First-principles data

r²SCAN gives a (0001)-oriented surface of InTi3N2 (P63/mmc, No. 194) (slab: large) an energy of adsorption of OH (r²SCAN meta-GGA) of -1.636 eV. r²SCAN gives WBe4Cd3Sn8P16 (I-4, No. 82) a bulk modulus B0 of 72 GPa. HSE06 gives Ag8Hg4Sn3MoSe16 (Cm, No. 8) a calculated bandgap of 0.4 eV. r²SCAN gives the (100) surface of YPtGe (Pnma) a surface energy per unit area of 1.5 J m⁻². r²SCAN predicts that Ta4AlC3 MAX phase has a modulus of rigidity of 159 GPa and a Young's modulus of elasticity of 393 GPa. In experiments on Ta4AlC3 (P63/mmc), the shear modulus is 132 GPa (β, 413 MAX phase) and the Young's modulus is 324 GPa. r²SCAN predicts that LaNiAl6 (P4/mmm, No. 123) has a formation energy from the elements of -0.5 eV atom⁻¹. r²SCAN predicts that a (10-11)-oriented surface of Ti2Si (P-62m, No. 189) has a surface energy per unit area of 2.4 J m⁻². r²SCAN predicts that ErNiSb (P63/mmc, No. 194) (remark: 4f moments left out) has a total magnetic moment per atom of 0.0 μB/atom.